Simulation summary

We ran r2SCAN on Fe2Ga in P-3m1 and found that its cell volume per atom is 12.4 A^3/atom. When Rb4Re2O9 in C2 (without spin polarization) is calculated with r2SCAN0, the cell volume per atom is 18.4 A^3/atom. We ran r2SCAN+rVV10 on Mg3H4O in R-3m and found that its cell volume per atom is 10.4 A^3/atom. When Ta3NbMo2C2N4 in Pm is calculated with r2SCAN, the cell volume per atom is 10.7 A^3/atom. When Li5Sc4NbRh4CdSn5 in I-4 is calculated with r2SCANh, the cell volume per atom is 17.2 A^3/atom. When thulium borate (TmBO3) in P-62c is calculated with PBE0, the cell volume per atom is 12.4 A^3/atom. In the lab, TmBO3 (P63/mcm) shows a volume of 10.88 Å³/atom (diffraction). When Li2ScZrSb8O15N in C2 is calculated with r2SCAN+rVV10, the cell volume per atom is 15.7 A^3/atom. We ran r2SCAN on TaVRe in Imma and found that its cell volume per atom is 15.6 A^3/atom.